At the GGA-PBE level, Ta3CN2 [Amm2] (remark: doubtful: the average over energy may be far from the value at the Fermi level itself, and can even change the other way) shows a mean density of states in a window of roughly ±0.2 eV centred on E_F of 0.221 states/eV per atom.
According to MACE-MPA-0 (machine-learned potential), SnInHgAu2 [P-6m2] has a formation energy per atom of -0.13 eV/atom.
At the HSE06@PBE level, SiGe3O8 [Immm] shows a calculated band gap of 3.75 eV.
According to PBE0@PBE, MgZn5S6 [Cm] (at 4 GPa) has a calculated band gap of 4.33 eV.
At the r²SCAN level, Al3CuRu4Nb2 [Amm2] (under biaxial strain of -1.6% in the (010) plane) shows a longest Ru–neighbour distance in the first coordination sphere of 3.117 Å and a strain along the (010) plane normal of 1.424 %.
At the PET-OMat-S (machine-learned potential) level, Cd7SSe3Te3 [Cm] shows a formation energy per atom of -0.38 eV/atom.
At the WC level, AlGaMn4P4 [C2/m] (remark: doubtful: it includes the strain energy of another functional's geometry) shows a formation energy per atom of -0.27 eV/atom.
At the PET-OMAD-S (machine-learned potential) level, AlH3 [R-3c] (-2.25% biaxial strain in the (10-10) plane) shows an energy relative to the unstrained structure of 2.709 meV atom⁻¹ and a direction-averaged in-plane stress σ_ip (positive for tension) of -2.671 GPa.
At the r²SCAN level, ReVZr [Imma] shows a mean density of states in a window of roughly ±0.2 eV centred on E_F of 0.520 states/eV per atom.
At the GGA-PBEsol level, MoNbO5 [Amm2] (under biaxial strain of -1.2% in the (001) plane) shows a volume per atom of 13.2 Å3/atom.
At the revPBE level, CoNi3Ge2Si2 [Pm] (+2.4% biaxial strain in the (001) plane) shows a mean density of states in a window of roughly ±0.2 eV centred on E_F of 0.302 states/eV per atom.
At the MACE-MPA-0 (machine-learned potential) level, RuIr2Co [C2/m] (-1.6% biaxial strain in the (001) plane) shows an energy relative to the unstrained structure of 14.04 meV atom⁻¹ and a direction-averaged in-plane stress σ_ip (positive for tension) of -10.63 GPa.
According to GGA-PBEsol, fluorite-type Al2Pt [Fm-3m] has a formation energy per atom of -0.87 eV/atom. As measured, it has a formation enthalpy of -252 kJ/mol, or -0.8706 eV/atom (quoted from the de Boer and Pretorius compilations).
At the TASK level, TlAgTe [Pnma] shows a calculated minimum direct band gap of 1.440 eV.
According to AM05, Cu3As [P6_3/mmc] (remark: doubtful: it includes the strain energy of another functional's geometry) has a formation energy per atom of 0.13 eV/atom. When Cu3As (phase not stated) is measured, the formation enthalpy is -2.8 kcal/mol (298 K).
At the PET-MAD-S 1.6 (machine-learned potential) level, In3As2Sb [P3m1] shows a volume per atom of 30.5 Å3/atom.